compound; space group; case; method; remark; result; experimental value
rhombohedral bismuth iron aluminum oxide Bi2FeAlO6; R-3; +2% (0001) biaxial strain; LDA+U; -; conduction-band effective mass 0.81 m_e; -
tetragonal lead titanium tin oxide PbTi2SnO6; P4/mmm; -; r²SCAN; -; directional harmonic mean hole mass ⟨1/m_h*⟩⁻¹ 0.439 m_e; -
orthorhombic indium aluminum nitride In2AlN3; Cmc21; -1.6% (100) biaxial strain; PET-OMat-S (machine-learned potential); -; V/N 13.7 Å3/atom; -
ZrTaSi2; P21/m; -; PET-OMat-S (machine-learned potential); -; lowest optical-branch frequency at the BZ center (negative for an imaginary mode) 112.0 cm^-1; -
WSSe; -; 2D sheet; GGA-PBEsol; -; "mean nearest-neighbor separation 2.455 Å; thickness excluding van der Waals radii 3.344 Å; a-axis length 3.170 Å; mean distance d_avg of the 6 nearest atoms from the W site 2.481 Å"; -
ZrSSe; P-3m1; -; optB88-vdW; -; bulk elastic modulus 36 GPa; -
trigonal Hg2SSe; P3m1; +2% [0001] uniaxial strain; GGA-PBEsol; -; average lateral strain -0.636 %; -
orthorhombic hafnium titanium silicide HfTiSi2; Pmn21; +2% [100] uniaxial strain; GGA-PBEsol; -; "a-axis length 3.761 Å; length of lattice vector b 6.584 Å; unit-cell edge length c 5.086 Å; density 7.451 g/cm³; mean nearest-neighbor separation 2.530 Å; distance from hafnium to the closest atom in its first coordination shell 2.656 Å"; -
rhombohedral GeBiSbTe4; R-3m; +2% [1-100] uniaxial strain; rVV10; -; computed energy gap 0.30 eV; unstrained GeBiSbTe4 (trigonal, R-3m): band gap = 0.2 eV
Ti2Fe4SnC; P4/mmm; -; DFT-LDA; doubtful: the cell is unstable against strain in DFT; "elastic constant C11 356.6 GPa; elastic constant C12 192.0 GPa; elastic constant C13 191.5 GPa; elastic constant C33 365.3 GPa; elastic constant C44 -283.2 GPa"; -
rhombohedral LaNdBi2 intermetallic; R-3m; -; PET-OMat-S (machine-learned potential); -; "elastic constant C44 38.05 GPa; Hill-averaged Poisson ratio 0.292; v_L (polycrystal) 3.110 km/s; S-wave velocity of the polycrystalline material 1.685 km/s; Debye temperature from elastic wave velocities 169.9 K"; -
PbFCl-type BaFI; -; -; PET-MAD-S 1.6 (machine-learned potential); -; V/N 29.2 Å3/atom; volume = 28.74 Å³/atom (diffraction)
orthorhombic AlB5N6; Amm2; under 3 GPa pressure; GFN1-xTB (tight binding); doubtful; directional harmonic mean hole mass ⟨1/m_h*⟩⁻¹ 1.797 m_e; -
tetragonal RuPdZnPb intermetallic; P4mm; +1.6% (001) biaxial strain; PET-MAD-S 1.6 (machine-learned potential); -; lowest optical-branch frequency at the BZ center (negative for an imaginary mode) 73.51 cm^-1; -
tetragonal indium aluminum arsenide In2AlAs3; I-4m2; -; PBE0@PBE; -; computed smallest direct gap 1.550 eV; -
Co3Ni2Si10; C2/m; -4.5% biaxial strain in the (001) plane; GGA-PBEsol; -; "maximum distance from Co to its first-shell neighbors 2.300 Å; out-of-plane strain normal to (001) 4.577 %"; -
zinc-blende GaAs; -; -; PBE+D3(BJ); -; "Hill-averaged Poisson ratio 0.243; Vickers hardness (empirical model) 6.412 GPa; v_L (polycrystal) 4.906 km/s; S-wave velocity of the polycrystalline material 2.859 km/s; Debye temperature from elastic wave velocities 331.4 K"; Poisson's ratio = 0.24, microindentation hardness = 721 kgf/mm², longitudinal speed of sound = 5.2 km/s (cubic), transverse speed of sound = 3.35 km/s (300 K), Debye temperature = 344 K (0 K)
tungsten chromium oxide WCrO6; -; 2D sheet; GGA-PBE; -; formation energy from the elements -1.77 eV/atom; -
TiSeTe; -; 2D sheet, in the MoSeTe lattice; r²SCAN; doubtful; WF 5.17 eV; -
cubic rubidium gallium oxide RbGaO2; Fd-3m; (001) plane strained biaxially by +2%, remaining dimensions unchanged; DFT-LDA; -; conduction-band effective mass 0.29 m_e; -
YSc2AlN4; I4/mmm; -2.4% uniaxial strain along [001]; PET-MAD-S 1.6 (machine-learned potential); -; V/N 11.5 Å3/atom; -
cubic lanthanum nitride LaN; Fm-3m; in the InN lattice; WC; -; computed energy gap 0.00 eV; -
Nb3Cr2N5; C2/m; +2.4% biaxial strain in the (100) plane; GGA-PBE; -; "a-axis length 9.699 Å; length of lattice vector b 4.415 Å; unit-cell edge length c 6.980 Å; density 7.236 g/cm³; mean nearest-neighbor separation 2.107 Å; distance from nitrogen to the closest atom in its first coordination shell 2.050 Å"; -
orthorhombic Al6P5As; C222; -; WC; -; V/N 21.2 Å3/atom; -